Task: estimate the r²SCAN result for monoclinic Al3Cu7Th2 (space group P2/m).
Answer: ρ(300 K) 24.8 μΩ cm

When KAuSe (Cmcm) is measured, the volume is 29.27 Å³/atom (diffraction).
Q: What does r²SCAN give for KAuSe (space group Cmcm)?
A: The cell volume per atom is 30.0 Å³ per atom.

Task: estimate the r²SCAN result for tetragonal InRbTe2 (space group I4/mcm).
Answer: theoretical energy gap 1.48 eV

Task: estimate the HSE06+D3 result for orthorhombic ClNSi (space group Pca2_1) (temperature: 300).
Answer: lattice thermal conductivity (LTC) along the highest-LTC direction, HSE06-BTE, 300 K 22.09 W/mK, direction-averaged LTC in the isotopically pure limit at 300 K (phonon BTE at the HSE06 level) 14.49 W/mK, four-phonon scattering fraction for heat-carrying phonons at 300 K (BTE, HSE06) 10.7 %, mean free path above which phonons carry half of the heat at 300 K (Boltzmann transport, HSE06) 21.9 nm, lattice thermal conductivity κ_a at 300 K (Boltzmann transport, HSE06 hybrid functional) 17.67 W/mK and HSE06-BTE κ_l ∥ b at 300 K 1.15 W/mK